Measurements on CuFeO2 (R-3m) find a saturation moment per atom of 1.25 μB (delafossite, rhombohedral, powder, in a saturating field, 8 K, pulsed-field magnetization). Calculations on delafossite cuprous ferrite (space group R-3m) with BEEF-vdW yield a magnetic moment of 1.2 μ_B/atom.

Calculations on Ti$_{2}$InC MAX phase ((10-10) in-plane biaxial strain of +1.2%) with rMS-RPBEl yield an electronic DOS in a window of about ±0.2 eV centered on the Fermi energy of 0.302 states/eV per atom.